zinc blende indium phosphide (F-43m, cubic), under biaxial strain of -1% in the (001) plane by PET-MAD-S 1.6 (machine-learned potential) => energy relative to the unstrained cell 1.323 meV/atom, mean in-plane stress, positive in tension -0.824 GPa
silicon-I, external pressure of 2 GPa by SCC-DFTB (tight binding) => calculated band gap 1.48 eV [measured: Si (diamond cubic, Fd-3m) at ambient pressure: band gap 1.12 eV (300 K, absorptance spectroscopy with Tauc analysis)]
trigonal yttrium oxyfluoride, external pressure of 5 GPa by SevenNet-0 (machine-learned potential) => lowest optical phonon at the zone centre (negative if imaginary) 132.9 cm⁻¹
LiNCO (R3m, rhombohedral) by HSE06@PBE => calculated smallest direct gap 6.428 eV
AlB2N3 (I-4m2, tetragonal), under biaxial strain of -0.5% in the (100) plane by PBEsol => volume 7.2 Å³/atom
B1 calcium oxide, external pressure of 5 GPa by PBE+D3 => volume 13.3 Å³/atom [measured: CaO (Fm-3m) at ambient pressure: volume 13.92 Å³/atom (298 K, diffraction)]
RuOs3Al8 (Immm) by PET-OMAD-S (machine-learned potential) => shear modulus (Hill average) 115.3 GPa, Young's modulus (Hill average) 285.2 GPa, highest zone-centre vibration of the computed cell 442.8 cm⁻¹, energy of mixing from OsAl2 and RuAl2 in the I4/mmm structure 0.366 meV/atom, Poisson's ratio (Hill average) 0.237, longitudinal speed of sound in a polycrystal 6.120 km/s
NbTaMo2 (Fm-3m, cubic) by r2SCAN => volume 16.7 Å³/atom
sodium auride (NaAu) (Fd-3m, cubic) by PBE => density of states within about 0.2 eV of the Fermi level 0.310 states/eV per atom, mean Fermi velocity 7.515 10⁵ m/s
LaZn3 (Pm-3m, cubic) by PBEsol (remark: doubtful) => mean Fermi velocity 3.252 10⁵ m/s
breithauptite (nickel antimonide) (P63/mmc, hexagonal), +3% strain applied along the [0001] axis by PBEsol => lowest optical phonon at the zone centre (negative if imaginary) 135.8 cm⁻¹, resistivity from phonons at 300 K (in the basal plane) 8.077 μΩ cm, resistivity from phonons at 300 K (along c) 9.963 μΩ cm, electron-phonon coupling constant λ 0.273, electrons' mean free path at 300 K 11.84 nm
cubic diamond (carbon), +1.6% (001) biaxial strain, out-of-plane dimension fixed by GW (G0W0@PBE) => calculated band gap 5.00 eV [measured: C (diamond, Fd-3m): band gap 5.45 eV (undoped)]